With PBE, we obtain for a (100)-oriented MnFeNi2 surface (I-4m2, no. 119) (film thickness 7.1 Å) a net spin moment of 1.95 μB per atom.

Calculations on a (11-20)-oriented NiAs-type chromium antimonide surface (film thickness 8.0 Å) with PBEsol yield a net spin moment of 1.50 μB per atom.

Experiment gives MnP (Pnma) a saturation moment per atom of 0.6 μB. With PBEsol, we obtain for manganese phosphide (MnP) (Pnma, no. 62) a net spin moment of 0.62 μB per atom.

As measured, Ni2MnSn (Fm-3m) has a saturation moment per atom of 1.05 μB (L2_1 Heusler). Calculations on Heusler Ni2MnSn with r2SCAN+rVV10 yield a net spin moment of 1.09 μB per atom.

With WC, we obtain for CdCuAl4O8 (F-43m, no. 216) a net spin moment of 0.07 μB per atom.

With PBE, we obtain for Hf2CrN3 (P-3m1, no. 164) a net spin moment of 0.32 μB per atom.

With rev-vdW-DF2, we obtain for a sheet of FeOCl (Pmmn) (1 layer) a net spin moment of 1.32 μB per atom.

Calculations on Ag2Cr3Se5STe (P31m) with rev-vdW-DF2 yield a net spin moment of 0.14 μB per atom.

With HSEsol, we obtain for a two-dimensional crystal of Fe2AsI (P4mm, no. 99) (layer number N = 1) a net spin moment of 1.58 μB per atom.

Measurements on Ni0.75Pd0.25 (alloy, Fm-3m) find a saturation moment per atom of 0.59 μB. With LDA, we obtain for L12 Ni3Pd (Pm-3m, no. 221) a net spin moment of 0.60 μB per atom.

With PBEsol, we obtain for CoCu (P-6m2, no. 187) a net spin moment of 0.79 μB per atom.

With PBEsol, we obtain for CsFe2As2 (I4/mmm, no. 139) a net spin moment of 0.29 μB per atom.

With PBEsol, we obtain for CoCu3Al2 (R-3m) a net spin moment of 0.15 μB per atom.

With PBE, we obtain for the (111) surface of L12 Fe3Pd (Pm-3m) (8.6 Å film) a net spin moment of 2.20 μB per atom.

Calculations on the (110) surface plane of cobalt monogermanide (CoGe) (Pm-3m, no. 221) (film thickness 12.2 Å) with PBEsol yield a net spin moment of 0.29 μB per atom.

Calculations on a film, in (100) orientation, of YMnAl (around 10 Å in thickness, indices relative to the ordered structure's axes, outermost Al exchanged for Pb) with PBE yield a net spin moment of 0.85 μB per atom.